DFT results

Crystal, Space group, System, observed, Functional, Result
W₂S₃Te, "P3m1, No. 156", -, -, r2SCAN+D3(BJ), length of lattice vector a 3.250 Å; unit cell dimension c 12.84 Å; density 8.360 g/cm³; ⟨d_NN⟩ 2.463 Å; min. S–1NN distance 2.406 Å; longest S–X distance (X = first-shell neighbor) 2.424 Å
Pt2Mo-type Ni₂V, -, uniaxial strain ε = +2% along [001], unstrained Ni2V (Immm): volume 11.57 Å³/atom (diffraction), HSE06 hybrid DFT, average volume per atom 11 Å³ per atom